Calculated properties

When RbLiO [P6<sub>3</sub>/mmc] is calculated with DFT-LDA, the average volume per atom is 14.2 Å^3/atom. Experiment gives RbLiO (Pnma) a volume of 17.11 Å³/atom (diffraction).